compound; symmetry; system; method; remark; result; lab value
Ti2VPt; Fm-3m, no. 225; -; r²SCAN; -; lowest optical phonon at the zone centre (negative if imaginary) 183.2 cm⁻¹; -
BaSrZr2O6; Pmm2; -; PBEsol; -; electron effective mass 0.57 electron masses; -
Mg2ScTa; Pmm2, no. 25; +2.4% (001) biaxial strain, out-of-plane dimension fixed; PBEsol; -; "density of states within about 0.2 eV of the Fermi level 0.973 states/eV per atom; energy relative to the unstrained cell 10.70 meV/atom; mean in-plane stress, positive in tension 3.545 GPa"; -
Mn2IrPd; P4/mmm, no. 123; -; r²SCAN; doubtful; density of states within about 0.4 eV of the Fermi level 0.664 states/eV per atom; -
Sn2SeTe; R-3m, no. 166; under 3 GPa pressure; PBEsol; -; lowest optical phonon at the zone centre (negative if imaginary) 64.82 cm⁻¹; -
Hg2Zn3O5; R3m, no. 160; -; PBE; -; "density 7.781 g/cm³; mean distance to the nearest neighbour 2.051 Å; lattice constant a 3.370 Å; lattice constant c 44.10 Å; mean distance from the Hg site to its 4 nearest neighbours 2.272 Å"; -
In4Al2As5Sb; Cm; -2% biaxial strain in the (100) plane; r²SCAN; -; calculated smallest direct gap 0.620 eV; -
sodium monoxide; Fm-3m, no. 225; biaxially strained by +0.8% in the (110) plane; PBEsol; -; "lowest optical phonon at the zone centre (negative if imaginary) 232.0 cm⁻¹; mean electronic relative permittivity 3.257; long-wavelength refractive index (mean over directions) 1.805"; -
IrAg3; Pnnm, no. 58; -; PBE; -; magnetic moment 0.1 μB per atom; -
Sn6O; P-31m, no. 162; -; CHGNet 0.3.0 (machine-learned potential); -; lowest optical phonon at the zone centre (negative if imaginary) -223.6 cm⁻¹; -
SnMgSe2; P4mm, no. 99; under 3 GPa pressure; HSE06; -; calculated band gap 0.0 eV; -
dilithium disulfide; P-62m, no. 189; -; PBE; -; volume 17 Å³ per atom; -
BaCaTi2O6; I-42m, no. 121; -; PBE+U; -; lowest optical phonon at the zone centre (negative if imaginary) -61.91 cm⁻¹; -
ceria (ceric oxide); -; -; PBE; -; bulk modulus 172 GPa; bulk modulus = 220 GPa (fluorite)
indium(II) telluride; -; 2D sheet; PW91; -; calculated band gap 1.3 eV; -
delta-titanium(III) nitride; -; biaxially strained by +3% in the (110) plane; GFN1-xTB (tight binding); -; volume 9 Å³ per atom; unstrained TiN (Fm-3m): volume = 9.51 Å³/atom (diffraction)
Na8Ti3SnO12; C2; at 8 GPa; PBEsol; -; volume 10 Å³ per atom; -
ScNbPTe2; R3m, no. 160; -; optB88-vdW; -; formation energy -0.9 eV per atom; -
Sc2InAl2N5; R-3m; -2.4% biaxial strain in the (11-20) plane; PBE; -; volume 10 Å³ per atom; -
SnGeSeTe; R3m; -; SCAN; -; calculated smallest direct gap 0.258 eV; -
NaLaZr2O6; Imm2; +2.4% biaxial strain in the (001) plane; PBEsol; -; "energy relative to the unstrained cell 11.41 meV/atom; mean in-plane stress, positive in tension 5.518 GPa"; -
Mg2SnGeO6; R3, no. 146; under 8 GPa pressure; rigid-ion Morse (force field); -; lowest optical phonon at the zone centre (negative if imaginary) 190.3 cm⁻¹; -
Mn3Ni; Pm-3m; -; PW91; doubtful; "density of states within about 0.2 eV of the Fermi level 1.331 states/eV per atom; mean Fermi velocity 2.759 10⁵ m/s"; -
La2ScAlO6; P4/mmm; at 10 GPa; GW (G0W0@PBE); -; calculated band gap 4.1 eV; -